PBE predicts that HfSiS (P4/nmm) has a K_0 of 139 GPa. PET-OMat-S+D3(BJ) (machine-learned potential) predicts that InGa₃TeSe₃ (P3m1) (+2% uniaxial strain along [11-20]) has a volume of 27.3 Å³/atom. PBEsol gives In₃GaO₆ (R3) (-2.4% biaxial strain in the (11-20) plane) (remark: doubtful) an orientationally averaged effective hole mass (harmonic average) of 1.456 m₀. PW91 predicts that omega-Zr has a K_0 of 99 GPa. When it is measured, the bulk modulus is 104 GPa (ultrasonic interferometry at 6.9-10.9 GPa). LDA predicts that In3P2As (P3m1) (-1.5% biaxial strain in the (0001) plane) has a min. optical phonon freq. at Γ (imag. as negative) of 41.31 cm^-1. PBEsol predicts that diamond cubic Sn (+1% biaxial strain in the (001) plane, other dimensions held) has a D(E) averaged from about 0.2 eV below to about 0.2 eV above E_F of 0.073 states/eV per atom, a ΔE vs. the undeformed cell of 1.473 meV atom⁻¹ and a half-trace of the in-plane stress tensor (compression negative) of 0.891 GPa. PBEsol gives LuYOsMg (F-43m) (+1.6% uniaxial strain along [110]) a volume of 20.8 Å³/atom. rigid-ion Morse (force field) predicts that Mg₃Zn₅O₈ (Pm) (Pm order with 54% unlike pairs) has a volume of 11.8 Å³/atom. PBE gives AuO₂ (P4₂/mnm) a theoretical E_gap of 0.00 eV. PBE gives ZnIn₂Te₄ (I-4) (-0.8% biaxial strain in the (001) plane) a volume of 34.9 Å³/atom. r2SCAN+rVV10 predicts that ZrMoO₄ (P2₁) (+4.5% uniaxial strain along [001]) has a D(E) averaged from about 0.4 eV below to about 0.4 eV above E_F of 0.314 states/eV per atom. PET-MAD-S 1.6 (machine-learned potential) predicts that GeSi₂C₂Sn (P3m1) has a volume of 15.4 Å³/atom. MACE-MPA-0 (machine-learned potential) gives Rb₆GaAlO₆ (Cm) (-3.6% biaxial strain in the (001) plane) a volume of 20.1 Å³/atom. PET-OMAD-S (machine-learned potential) predicts that ZnHgSeTe (R3m) (remark: without LO-TO splitting) has a highest optical phonon frequency at Γ of 175 cm^-1. PBEsol gives CdZnTe₂ (P-4m2) (-1% uniaxial strain along [100]) a volume of 30.8 Å³/atom. revPBE predicts that Sr₂HfGeO₆ (Fm-3m) has a m_e* of 0.37 m₀. GW (G₀W₀@PBE) predicts that CsBr (Pm-3m) (on the lattice of TlBr) has a theoretical lowest direct band-gap energy E_dir of 6.283 eV. When unstrained CsBr (CsCl type, Pm-3m) is measured, the band gap is 7.3 eV (mostly low-temperature values). PBE gives orthorhombic SrCuO₂ (-0.5% biaxial strain in the (001) plane) a largest O–ligand distance in the first coordination shell of 2.003 Å. LDA+U predicts that NaLiTaNbO₆ (R3) has a m_e* of 1.04 m₀. PBE+U predicts that YFe₂O₄ (C2) has a unit-cell edge length a of 17.13 Å, a unit-cell edge length b of 3.499 Å, a c lattice constant of 6.097 Å and a conventional-cell β of 95.50 °. LDA predicts that Ag₅NiSn₂ (Pmm2) (at 9 GPa) has a unit-cell edge length a of 4.514 Å, a unit-cell edge length b of 5.565 Å, a c lattice constant of 4.980 Å, a D_calc of 11.09 g cm⁻³, a mean nearest-neighbor separation of 2.720 Å and a d_min(Sn–first shell) of 2.660 Å. rev-vdW-DF2 gives ScGe2SbTe5 (P3m1) (-1% biaxial strain in the (0001) plane) a relative change in the (0001) interplanar spacing of 0.814 %. LDA gives a freestanding sheet of VS₂ (on the lattice of MoS2) (remark: doubtful: the smearing may have much effect on the result) a maximum site-projected spin moment of 0.000 μB. PBE gives Ga₄AlN₅ (C2/m) a mean distance d_avg of the 6 nearest atoms from the Ga site of 2.128 Å.